At the HISS level, the (110) facet of ScHfP2 (No. 141) (7.4 Å thick film) shows a D(E) averaged from about 0.2 eV below to about 0.2 eV above EF of 0.376 states/eV per atom.

At the r²SCAN level, a neutral aluminum monovacancy in HfIrCoAl (No. 216) (32 atoms per supercell) shows a mean radial shift ⟨Δr⟩ of the defect's first neighbours (negative if inward) of 0.042 Å and a greatest distance moved by any host atom of 0.051 Å.

According to HSE06, the (11-20) facet of Cd2ZnSSe2 (No. 156) (10.3 Å thick film) has a calculated electronic band gap of 2.42 eV.

According to HSE06, Ca4Ag2BiSbS8 (No. 12) has a mass density of 4.413 g/cm³, an average distance from each atom to its closest neighbor of 2.799 Å, a cell length a of 13.74 Å, a lattice constant b of 8.039 Å, a lattice parameter c of 7.994 Å and a conventional unit cell angle β of 124.8 °.

At the PBEsol level, an isolated sheet of TaSSe (remark: doubtful) shows an electron work function of 5.74 eV.

At the LDA level, a neutral interstitial boron atom in ScZnGa5 (No. 123) (28 atoms per supercell) shows a D(E) averaged from about 0.4 eV below to about 0.4 eV above EF of 0.362 states/eV per atom.

According to optB86b-vdW, a neutral ruthenium monovacancy in ScRu2P2 (No. 139) (25-atom cell, μi = μi(pure element)) (remark: doubtful: it includes the strain energy of another functional's geometry) has a formation energy of 1.41 eV.

At the rVV10 level, the (11-20) facet of hcp elemental tin (6.7 Å thick film) (remark: doubtful) shows a D(E) averaged from about 0.2 eV below to about 0.2 eV above EF of 0.374 states/eV per atom.

According to r²SCAN, a sheet of WMoTe4 (Cmm2) (3 layers) (remark: doubtful) has a directionally averaged hole effective mass (harmonic mean) of 0.491 m_e.

According to HSE06, Br substituting for F (6-fold site) in Rb2PdF5 (P4/mmm) (1 in 20) has a D(E) averaged from about 0.4 eV below to about 0.4 eV above EF of 0.025 states/eV per atom.

At the PBEsol level, a (010) slab of MgPdF4 (thickness ≈ 13 Å, indexed as {110} in the underlying tetragonal cell, Cl substituted for the outermost F) shows an electron work function of 7.14 eV.

According to r²SCAN, neutral gold on the magnesium site in Mg2Pd9Au (No. 123) (24 atoms per supercell) has a D(E) averaged from about 0.4 eV below to about 0.4 eV above EF of 0.863 states/eV per atom.

At the r²SCAN level, TaAlF5 (C2/m) (remark: doubtful: the cells may differ in a second way, such as a distortion that only some of them made, so their differences needn't come from the stated change) shows a D(E) averaged from about 0.4 eV below to about 0.4 eV above EF of 0.745 states/eV per atom.

According to HSE12s, Pd6Au5Ag (No. 10) has a calculated electronic band gap of 0.00 eV.

At the r²SCAN level, the (001) surface of PdAuCu3 (C2/c) (6.5 Å film) shows an electron work function of 4.96 eV.

At the r²SCAN level, tin replacing indium in Au2Zn2In (No. 139) (site fraction 1/5) shows a cell length a of 3.749 Å, a lattice parameter c of 13.14 Å, a mean dopant–neighbour distance over the 8 closest atoms of 3.038 Å and a ΔV/V (per-atom volumes) of 0.509 %.

At the r²SCAN level, palladium replacing copper in ZrCo4Cu (No. 216) (site fraction 1/4) shows a cell length a of 6.753 Å, a mean dopant–neighbour distance over the 16 closest atoms of 2.840 Å and a ΔV/V (per-atom volumes) of 0.787 %.

According to PET-OMat-S (machine-learned potential), IrCu2 (No. 164) (remark: without LO-TO splitting) has a highest phonon wavenumber at q = 0 (without LO–TO splitting) of 239 cm-1.

According to TM, a neutral oxygen monovacancy (next to 2 Ir and 1 Mo) in MoIr3O8 (No. 148) (24-atom cell, μi = μi(pure element)) (remark: doubtful: it includes the strain energy of another functional's geometry) has a formation energy of 4.09 eV.

At the r²SCAN level, a neutral Sc interstitial in ScFeSi (P4/nmm) (24-atom cell, from the pure elements) shows a formation energy of 2.68 eV.

At the r²SCAN level, the (110) surface of In3Se2S2 (C2/m) (7.4 Å film) shows an electron work function of 5.04 eV.

According to HSE06, a neutral Au-on-Pt antisite in PtAu7 (Fm-3m) (32-atom cell, Au-rich) (remark: doubtful: it includes the strain energy of another functional's geometry) has a formation energy of -0.03 eV.

According to PBEsol, hexagonal MnCoGe has a D(E) averaged from about 0.4 eV below to about 0.4 eV above EF of 0.785 states/eV per atom, a spin polarization around the Fermi energy of -11.90 % and a largest atomic spin magnetic moment of 2.497 Bohr magnetons. When it is measured, the ordered moment is 2.4 μB (hexagonal Ni2In-type, for Mn, NMR).

At the LDA level, the (11-20) facet of TiPtGa (No. 194) (6.5 Å thick film) shows a D(E) averaged from about 0.2 eV below to about 0.2 eV above EF of 1.018 states/eV per atom.